Benchmark for K2Ta2O3F6 (Pnma)

### Density
| source | value | notes |
|---|---|---|
| r2SCAN meta-GGA | 4.87 g/cm³ | calculated |
| lab | 4.79 g/cm³ | - |

### Volume
| source | value | notes |
|---|---|---|
| r2SCAN meta-GGA | 15.8 Å³/atom | calculated |
| lab | 15.90 Å³/atom | diffraction |
| lab | 15.89 Å³/atom | diffraction |